Computed values

crystal; symmetry; case; functional; remark; result; measured
thallium molybdenum oxide (Tl2MoO4); C2, No. 5; -; DD-PBE0; -; "calculated widest gap in the density of states around EF 4.728 eV; calculated HOMO-LUMO energy gap ΔEHL 4.728 eV"; -
rhombohedral Sb2Te3; R-3m, No. 166; Ag at the Sb position (Ag_Sb), site fraction 1/14; TM; -; "calculated widest gap in the density of states around EF 0.409 eV; calculated HOMO-LUMO energy gap ΔEHL 0.000 eV"; undoped Sb2Te3 (R-3m): band gap 0.28 eV
Ag2HPO4; P3112; -; DFT-LDA; -; "calculated widest gap in the density of states around EF 1.232 eV; calculated HOMO-LUMO energy gap ΔEHL 1.232 eV"; -
rubidium lithium rhodium hydride (Rb2LiRhH6); P-3m1, No. 164; -; HISS; -; "calculated widest gap in the density of states around EF 5.180 eV; calculated HOMO-LUMO energy gap ΔEHL 5.180 eV"; -
Ba4Ti3O10; Fmm2; P substituting for O (site 2 of 4), 1 in 20; DD-RSH-CAM; doubtful: the run may have ended in a false, metastable or unconverged electronic or spin state; "calculated widest gap in the density of states around EF 1.455 eV; calculated HOMO-LUMO energy gap ΔEHL 0.000 eV"; -
TeO3; R-3c, No. 167; B at the Te position (B_Te), site fraction 1/8; DD-r²SCANH; -; "calculated widest gap in the density of states around EF 2.307 eV; calculated HOMO-LUMO energy gap ΔEHL 2.307 eV; total spin moment per cell 1 μ_B; largest single-site spin moment (m_max) 0.434 μ_B"; undoped TeO3 (R-3c): optical gap 3.1 eV (at an unstated temperature, by diffuse reflectance)
θ-Al2O3; C2/m; -; SG4; -; "calculated widest gap in the density of states around EF 4.527 eV; calculated HOMO-LUMO energy gap ΔEHL 4.527 eV"; band gap 7.4 eV (θ)
indium gallium sulfide (InGaS3); P61, No. 169; P at the S position (P_S) (site 2 of 3), site fraction 1/18; DFT-LDA; doubtful; calculated widest gap in the density of states around EF 1.126 eV; undoped InGaS3 (P61): band gap 2.73 eV (imaging spectroscopic ellipsometry)
titanium sulfide (TiS3); P21/m, No. 11; -; mBJ; -; "calculated widest gap in the density of states around EF 0.862 eV; calculated HOMO-LUMO energy gap ΔEHL 0.862 eV"; band gap 0.9 eV (77 K, photocurrent spectroscopy)
ordered Sn0.25Ge0.25Si0.5O2; P2/m, No. 10; neutral vacancy on the O sublattice (V_O) (next to 2 Si), 48 atoms per supercell; DD-r²SCANH; -; "calculated widest gap in the density of states around EF 5.521 eV; calculated HOMO-LUMO energy gap ΔEHL 5.521 eV"; -
Zn2PBr; I-42d, No. 122; neutral H interstitial (H_i), 32 atoms per supercell; TM; -; "calculated widest gap in the density of states around EF 1.196 eV; calculated HOMO-LUMO energy gap ΔEHL 0.201 eV"; -
ordered Sr0.25Ca0.75SnO3; Pm, No. 6; In at the Sn position (In_Sn) (site 2 of 2), site fraction 1/8; r2SCAN meta-GGA; -; "calculated widest gap in the density of states around EF 2.997 eV; calculated HOMO-LUMO energy gap ΔEHL 0.000 eV"; -
Al3PAsSb; C2221; Mg substituting for Al (next to 2 P and 2 Sb), 1 in 12; HSE06 hybrid DFT; -; "calculated widest gap in the density of states around EF 1.540 eV; calculated HOMO-LUMO energy gap ΔEHL 0.000 eV"; -
CdSnSiO5; C2/c, No. 15; neutral vacancy on the Si sublattice (V_Si), 48 atoms per supercell; r²SCAN+rVV10; doubtful; calculated widest gap in the density of states around EF 1.541 eV; -
ordered BaSe0.25Te0.75; Cmmm, No. 65; Sb at the Se position (Sb_Se), site fraction 1/4; HSE06 hybrid DFT; doubtful: the k-mesh, or the interpolation on it, may be too coarse; "calculated widest gap in the density of states around EF 1.417 eV; calculated HOMO-LUMO energy gap ΔEHL 0.000 eV"; -
tungsten aluminum oxide (WAlO4); C2/m, No. 12; Se at the W position (Se_W), site fraction 1/6; DFT (PBEsol); -; "calculated widest gap in the density of states around EF 1.160 eV; calculated HOMO-LUMO energy gap ΔEHL 1.160 eV"; -
Mg2AsPO7; Cm; -; RS-DDH; -; "calculated widest gap in the density of states around EF 8.038 eV; calculated HOMO-LUMO energy gap ΔEHL 8.038 eV"; -
cesium strontium fluoride (CsSrF3); Pm-3m, No. 221; -; HSE06 hybrid DFT; -; "calculated widest gap in the density of states around EF 8.347 eV; calculated HOMO-LUMO energy gap ΔEHL 8.347 eV"; -
KB3S5; P1, No. 1; As at the S position (As_S) (site 2 of 5), site fraction 1/20; DFT (PBEsol); doubtful; calculated widest gap in the density of states around EF 1.159 eV; -
Mg2MnCl6; -; sheet; HSE06 hybrid DFT; -; "calculated widest gap in the density of states around EF 5.052 eV; calculated HOMO-LUMO energy gap ΔEHL 5.052 eV; largest single-site spin moment (m_max) 4.622 μ_B"; -
HfPt4S2Se8; P-3m1; -; r²SCAN+D3(BJ); -; "calculated widest gap in the density of states around EF 0.299 eV; calculated HOMO-LUMO energy gap ΔEHL 0.299 eV"; -
yttrium scandium indium nitride (Y2Sc4InN7); R-3m, No. 166; -; DD-RSH-CAM; -; "calculated widest gap in the density of states around EF 1.453 eV; calculated HOMO-LUMO energy gap ΔEHL 1.453 eV"; -
POF; P21, No. 4; neutral vacancy on the F sublattice (V_F), 36 atoms per supercell; DD-r²SCANH; -; "calculated widest gap in the density of states around EF 5.315 eV; calculated HOMO-LUMO energy gap ΔEHL 5.315 eV; total spin moment per cell 1 μ_B; largest single-site spin moment (m_max) 0.208 μ_B"; -
rubidium magnesium hydride (Rb3MgH5); I4/mcm, No. 140; Na at the Rb position (Na_Rb) (8-fold site), site fraction 1/12; PBEsol+D3; -; "calculated widest gap in the density of states around EF 2.865 eV; calculated HOMO-LUMO energy gap ΔEHL 2.865 eV"; -
CdI2-type SiS2; -; Se at the S position (Se_S), Se doping level: 2.08%; GW (G0W0@r²SCAN); doubtful: the k-mesh, or the interpolation on it, may be too coarse; "calculated widest gap in the density of states around EF 2.616 eV; calculated HOMO-LUMO energy gap ΔEHL 2.616 eV"; -
alpha-AgGaO2; -; -; r²SCAN+rVV10; -; "calculated widest gap in the density of states around EF 1.043 eV; calculated HOMO-LUMO energy gap ΔEHL 1.043 eV"; optical gap 2.38 eV (optical onset)
BaTiAs2O8; P-3, No. 147; Cl at the O position (Cl_O) (4-fold site), site fraction 1/24; HSE06 hybrid DFT; -; "calculated widest gap in the density of states around EF 2.130 eV; calculated HOMO-LUMO energy gap ΔEHL 1.482 eV; total spin moment per cell 1 μ_B; largest single-site spin moment (m_max) 0.251 μ_B"; -
beryllium zinc selenide (BeZnSe2); Pmc21, No. 26; neutral antisite Zn on the Be sublattice (Zn_Be), 32 atoms per supercell; GW (G0W0@r²SCAN); -; "calculated widest gap in the density of states around EF 3.662 eV; calculated HOMO-LUMO energy gap ΔEHL 3.662 eV"; -
magnesium aluminum titanium oxide (MgAl2TiO6); R3, No. 146; P at the O position (P_O) (site 1 of 2), site fraction 1/24; RS-DDH; -; "calculated widest gap in the density of states around EF 2.968 eV; calculated HOMO-LUMO energy gap ΔEHL 2.968 eV; total spin moment per cell 1 μ_B; largest single-site spin moment (m_max) 0.428 μ_B"; -
tantalum oxide (Ta2O5); Pmmn, No. 59; As at the O position (As_O) (site 1 of 3), As doping level: 5%; HSE06 hybrid DFT; -; "calculated widest gap in the density of states around EF 1.629 eV; calculated HOMO-LUMO energy gap ΔEHL 1.629 eV; total spin moment per cell 1 μ_B; largest single-site spin moment (m_max) 0.417 μ_B"; Ta2O5 (phase not stated): band gap 4.0 eV (n-type)
ordered Ga0.2Al0.8P0.4As0.6; Imm2, No. 44; -; r2SCAN meta-GGA; -; "calculated widest gap in the density of states around EF 1.757 eV; calculated HOMO-LUMO energy gap ΔEHL 1.757 eV"; -
K2MoO3S; C2/m, No. 12; neutral vacancy on the S sublattice (V_S), 28 atoms per supercell; HISS; -; "calculated widest gap in the density of states around EF 2.674 eV; calculated HOMO-LUMO energy gap ΔEHL 2.674 eV"; -